DFT results

Calculations on Cu2HgSnTe4 (space group I-42m) (+3% biaxial strain in the (100) plane, other dimensions held) with hybrid DFT (HSE06) yield a computed band gap of 0.16 eV.
With r²SCAN+rVV10, we obtain for C26H18N4Ni (space group Cmc21, no. 36) a lattice parameter along the a axis of 20.27 Å, a length of lattice vector b of 12.77 Å, a mass per unit volume of 1.670 g/cm³, a mean distance to the closest neighbouring atom of 1.171 Å, a min. N–1NN distance of 1.323 Å and a distance from N to its farthest first-shell neighbor of 1.399 Å. In experiments on it, a = 20.428, b = 12.905, c = 6.973 Å (150 K, diffraction, on the paper's own axes).
With DFT (PBEsol), we obtain for AgNbN2 (space group R-3m) a computed band gap of 0.63 eV.
With DD-r²SCANH, we obtain for potassium manganese trichloride (space group Pm-3m, no. 221) (under 4 GPa pressure) a net spin moment of 0.00 μB per atom.
With SCAN+rVV10, we obtain for Cs3FeSe4 (cesium iron selenide) (space group I4/mmm, no. 139) (remark: not the ground state; doubtful: it includes the strain energy of another functional's geometry) a ΔEf of -0.80 eV per atom.
With LDA+U, we obtain for cubic BaVO3 a volume per atom of 11.9 Å3/atom.
With GW (G0W0@r²SCAN), we obtain for HAlS2 (space group Pmn21) a computed minimum direct band gap of 3.433 eV and a median energy of optical transitions of 8.889 eV.
Calculations on the Sc-Ti-Ag compound ScTiAg4 (space group P4/mmm, no. 123) with SOGGA yield a DOS within ~0.2 eV of EF of 0.444 states/eV per atom, a spin polarisation near the Fermi level of 15.54 % and a maximum spin magnetic moment on a single atom of 0.418 μ_B.
With hybrid DFT (HSE06), we obtain for WTi2Se6 (space group P-31m) a maximum spin magnetic moment on a single atom of 1.486 μ_B.
Calculations on AGS (space group R-3m, no. 166) (+2.25% [11-20]/[1-100] shear strain) with optB88-vdW (remark: doubtful) yield a conduction-band effective mass of 0.32 m0.
Calculations on TiV2Co (space group Immm) with DFT (r2SCAN) yield a DOS within ~0.2 eV of EF of 0.811 states/eV per atom, an average vF of 3.013 10⁵ m/s, a shear modulus (VRH average) of 75.94 GPa, a Hill-averaged Young's modulus of 201.4 GPa, an isotropic Poisson ratio (VRH) of 0.326 and a longitudinal wave velocity of the polycrystalline aggregate of 6.664 km s⁻¹.
Calculations on the Ru-Ni-Sn compound Ru2NiSn3 (space group Cmmm, no. 65) with BEEF-vdW yield a DOS within ~0.2 eV of EF of 0.627 states/eV per atom.
Calculations on WMoO6 (space group P4/mmm) with DFT (r2SCAN) yield a ΔEf of -2.14 eV per atom.
Calculations on CsGeN (space group P4/nmm, no. 129) with PET-MAD-S 1.6+D3(BJ) (machine-learned potential) yield a volume per atom of 32.3 Å3/atom.
Calculations on Hf2NbTe6 (space group C2/m) with rev-vdW-DF2 yield a volume per atom of 29.4 Å3/atom.
Calculations on beta-acetonitrile (methyl cyanide) (space group Cmc21, no. 36) (under 3 GPa pressure) with MN15-L yield a conduction-band effective mass of 0.94 m0.